DFT results

Formula  Space group  System  Functional  Remark  Result  lab value
monoclinic TaMoS4  Cm  -  rev-vdW-DF2  doubtful: it includes the strain energy of another functional's geometry  energy of formation -1.2 eV/atom  -
orthorhombic ordered Ga0.4Al0.6Sb  Imm2  neutral point defect V_Sb (next to 1 Al and 3 Ga), 30-atom cell, from the pure elements  PBEsol  -  defect formation energy 2.9 eV  -
ordered Sn0.5Ge0.5O2  -  thin film exposing the (100) face, about 10 Å thick ({110} on the underlying tetragonal axes)  PBEsol  -  ionization energy 7.8 eV  -
delafossite copper indium oxide  R-3m  (11-20) surface, 8.4 Å film  r2SCAN  -  electron affinity 4.0 eV  -
monoclinic ordered In0.4Ga0.6As  C2  -  r2SCAN  -  hole mass (harmonic mean over directions) 0.082 m_e  -
orthorhombic ZrPtGe2  Pmn2_1  neutral point defect Pt_Ge (9-fold site), 32-atom cell, from the pure elements  r2SCAN  doubtful: it includes the strain energy of another functional's geometry  defect formation energy -0.3 eV  -
rhombohedral ordered Zr0.4Ti0.6N  R-3m  point defect Bi_Zr, 1 in 8  PET-MAD-S 1.6 (machine-learned potential)  -  substitution energy 7.7 eV  -
tetragonal CaMnSi  P4/nmm  (100) surface, 5.9 Å film  RPBE  -  theoretical band gap 0.0 eV  -
trigonal TiAlN2  P3m1  (11-20) surface, 9.5 Å film  r2SCAN  -  theoretical band gap 0.0 eV  -
cubic lithium  Im-3m  neutral point defect V_Li, 54-atom cell  PBE  -  mean outward shift of the defect site's first shell of neighbours -0.193 Å; largest shift of a host atom 0.193 Å  -
rhombohedral ordered Mg0.5Hg0.5S  R3m  point defect P_S (next to 1 Hg and 3 Mg), 1 in 14  LDA  doubtful: it includes the strain energy of another functional's geometry  substitution energy 3.2 eV  -
monoclinic ordered Hg0.2Mg0.8S  Cm  point defect P_S (site 2 of 5), 1 in 15  r2SCAN  -  lattice constant a 6.992 Å; lattice constant b 4.040 Å; lattice constant c 16.63 Å; mean distance from the doped site to its 4 nearest neighbours 2.461 Å; change in volume per atom -0.033 %  -
niobium diboride  -  thin film exposing the (11-20) face, about 9 Å thick, with Hf for the outermost Nb  PBE  -  work function 4.6 eV  -
monoclinic GaAl2P3  Cc  (010) surface, 11.7 Å film  optB88-vdW  -  theoretical smallest direct gap 1.677 eV  -
C15 HfMo2  -  neutral point defect Mo_Hf, 24-atom cell  PBEsol  -  density of states within about 0.4 eV of the Fermi level 0.665 states/eV per atom  -
K3Ba  Fm-3m  -  PBEsol  -  density of states within about 0.4 eV of the Fermi level 1.193 states/eV per atom; Drude plasma energy (mean over directions) 3.158 eV; resistivity times mean free path, ρλ (mean over directions) 22.74 10⁻¹⁶ Ω m²; energy of mixing from K and Ba in the Im-3m structure 132.8 meV/atom  -
orthorhombic TiSi3O8  C222  -  PBEsol  doubtful  hole mass (harmonic mean over directions) 2.323 m_e  -
ordered HfSnSe1.5S0.5Te2  -  two-dimensional crystal  PBEsol  -  energy of formation -0.6 eV/atom  -
cubic WAu7  Im-3m  -  PBE  doubtful: the cell and its end members may not have kept one structure  energy of mixing from W and Au in the Im-3m structure 382.6 meV/atom  -
TaNbC2  P4/mmm  -  r2SCAN+rVV10  -  density of states within about 0.2 eV of the Fermi level 0.313 states/eV per atom; mean Fermi velocity 9.084 10⁵ m/s  -
tetragonal WNi  P4/mmm  (110) surface, 7.5 Å film  LDA  -  work function 4.7 eV  -
tetragonal MgSn3O4  I4mm  -  MACE-MPA-0+D3(BJ) (machine-learned potential)  -  volume 18 Å³/atom  -
bcc iron  Im-3m  point defect Li_Fe, 6.25% Li  PBE  -  lattice constant a 2.834 Å; mean distance from the doped site to its 8 nearest neighbours 2.455 Å; change in volume per atom 0.184 %  -
trigonal K2Hg7  P-3m1  -  MACE-MPA-0 (machine-learned potential)  -  energy of formation -0.2 eV/atom  -
tetragonal CrTiCN  P4/mmm  (110) surface, 8.3 Å film  MACE-MPA-0 (machine-learned potential)  -  surface energy 1.3 J/m2  -
W  Im-3m  (110) surface, 6.8 Å film  optB88-vdW  doubtful: it includes the strain energy of another functional's geometry  surface energy 3.4 J/m2  W (Im-3m): mean surface energy = 2.9 J/m² (crystal-vapour)
Pt2GeSi  Pmc21  Sb substituting for Ge, 1 in 8  PBEsol  -  density of states within about 0.4 eV of the Fermi level 0.272 states/eV per atom  -
GaAl2N3  Cm  neutral N vacancy (site 6 of 6), 24-atom cell  HSE06  -  theoretical widest gap near the Fermi level 2.668 eV; theoretical gap between filled and empty levels 0.000 eV  GaAl2N3 (alloy, P63mc): band gap = 4.87 eV (film, optical transmittance and reflectance)
tetragonal ordered Hf0.5Zr0.25Ti0.25O2  I-4  -  PBE  doubtful: it includes the strain energy of another functional's geometry  energy of mixing from HfZrO4 and HfTiO4 in the I41/a structure 1.305 meV/atom  -
monoclinic ordered CuIn0.5Al0.5O2  C2/m  -  RPBE  doubtful: it includes the strain energy of another functional's geometry  energy of formation -1.4 eV/atom  -
monoclinic ordered Hg0.4Zn0.6S  Cm  -  LDA  -  theoretical gap between filled and empty levels 0.180 eV  -
Gd2O3  -  (0001) film, about 12 Å thick  WC  -  net moment 2.8 μB/atom  -